Computed values

Q: What does rev-vdW-DF2 give for In3Se4 in R-3m?
A: The calculated density is 6.14 g/cm^3, the signed distance to the hull of all other phases (positive above) is -12 meV/atom and the density of states at the Fermi energy is 0.16 per eV per atom.

Q: What does r2SCAN give for a (213)-oriented surface of tetragonal Rh2ZrGa in I4/mmm, no. 139?
A: The work function Φ is 4.2 eV.

Q: What does r2SCAN give for ZrFe2Si2 in Pbcm (no spin)?
A: The calculated density is 6.63 g/cm^3, the cohesion energy is 5.31 eV per atom and the density of states at the Fermi energy is 0.425 per eV per atom.

Q: What does r2SCAN give for the (110) surface of CdGa2Se2S2 in C2 (remark: may be polar)?
A: The surface formation energy is 0.5 J/m^2.

Q: What does r2SCAN give for triclinic CaSi2O5?
A: The net magnetic moment μ is 0.0 Bohr magnetons per atom.

Q: What does r2SCAN give for a (130)-oriented surface of orthorhombic KBi2CuS4 in Cmc21, no. 36?
A: The IP is 4.4 eV.

Task: estimate the r2SCAN result for tetragonal Y4HfIr5 in P4/mmm, no. 123.
Answer: calculated density 12.78 g/cm^3, signed distance to the hull of all other phases (positive above) 3 meV/atom, cohesion energy 6.74 eV per atom and density of states at the Fermi energy 0.36 per eV per atom

Task: estimate the PBEsol result for tetragonal BeGa2S4 in I-42m, no. 121.
Answer: hydrogenic donor binding energy 44.2 meV, effective donor Bohr radius a_D 17.6 Å and static relative permittivity ε_r screening a point charge 9.2

Task: estimate the r2SCAN+rVV10 result for tetragonal BePbP2 in I-42d, no. 122.
Answer: cell volume per atom 21 Å^3/atom

Task: estimate the r2SCAN result for orthorhombic Ca3MgO4 in Cmmm, no. 65.
Answer: total (electronic + ionic) dielectric constant 18
Experimentally, Ca3MgO4 (alloy, Fm-3m) has a static permittivity of 10 (film, 15 nm, capacitance-voltage).

Task: estimate the r2SCAN result for a (001)-oriented surface of orthorhombic NaBi3O4I2 in Amm2, no. 38.
Answer: surface formation energy 0.2 J/m^2

Q: What does r2SCAN give for a (100)-oriented surface of cubic HfNi4Pd in F-43m, no. 216?
A: The surface formation energy is 2.4 J/m^2.

Task: estimate the RPA, on RPBE's structures result for a (101)-oriented surface of orthorhombic Li2SrRh in Pmmn, no. 59.
Answer: RPA adsorption energy of CO -1.94 eV

Q: What does r2SCAN+rVV10 give for triclinic MnIn24Si11S36 in P1, no. 1?
A: The cell volume per atom is 25 Å^3/atom.

Task: estimate the HSE06+D3 result for tetragonal CuInGeS4 in I-4, no. 82.
Answer: calculated direct band gap 2.50 eV, calculated band gap in the presence of spin-orbit coupling 2.50 eV, calculated density 4.36 g/cm^3 and signed distance to the hull of all other phases (positive above) 0 meV/atom
In the lab, CuInGeS4 (tetragonal) shows a density of 4.02 g/cm³ (directly measured density).

Task: estimate the r2SCAN+rVV10 result for the (100) surface of LiSiF5 in P-1.
Answer: surface formation energy 0.4 J/m^2

Q: What does r2SCAN give for orthorhombic ScInTe3 in Cmc21, no. 36?
A: The calculated density is 5.24 g/cm^3, the signed distance to the hull of all other phases (positive above) is 15 meV/atom and the cohesion energy is 3.57 eV per atom.

Q: What does r2SCAN give for a (301)-oriented surface of tetragonal TiAu4 in I4/m, no. 87?
A: The surface formation energy is 1.3 J/m^2.

Q: What does DD-RSH-CAM with spin-orbit coupling give for monoclinic Zn5Al2S8 in C2, no. 5?
A: The calculated band gap E_g is 4.3 eV.

Task: estimate the r2SCAN+rVV10 result for cubic ordered In0.75Al0.25As in P-43m, no. 215.
Answer: compression modulus 64 GPa

Task: estimate the r2SCAN+rVV10 result for tetragonal KMgP in P4/nmm, no. 129.
Answer: calculated density 2.12 g/cm^3, signed distance to the hull of all other phases (positive above) -172 meV/atom and cohesion energy 2.91 eV per atom

Q: What does r2SCAN give for a (10-12)-oriented surface of hexagonal Y3Sc2Ge3 in P63/mcm, no. 193?
A: The surface formation energy is 1.3 J/m^2.

Task: estimate the HSE06, as a correction to r2SCAN+rVV10 result for a (110)-oriented surface of chalcopyrite CuGaTe2 (against: water).
Answer: HSE06 depth of the valence band maximum below the vacuum level 5.14 eV and HSE06 electron affinity 3.75 eV

Task: estimate the r2SCAN result for monoclinic Y36Ir12O11 in P2/m, no. 10 (without spin polarization).
Answer: calculated density 7.70 g/cm^3, cohesion energy 6.10 eV per atom and density of states at the Fermi energy 0.632 per eV per atom